Computed values

As measured, unstrained TiAg (P4/mmm) has a volume of 17.17 Å³/atom (diffraction). PBE predicts that B11 TiAg (-0.75% biaxial strain in the (001) plane) has an average volume per atom of 17.3 Å³ per atom.
r2SCAN+D3(BJ) gives Hf2TiS6 (P-3m1) an average volume per atom of 21.2 Å³ per atom.
PBE predicts that Mg4GeSiO8 (C2/m) has an average volume per atom of 10.3 Å³ per atom.
PET-OMat-S (machine-learned potential) predicts that Ni2HfTiO6 (R3) has an average volume per atom of 10.9 Å³ per atom.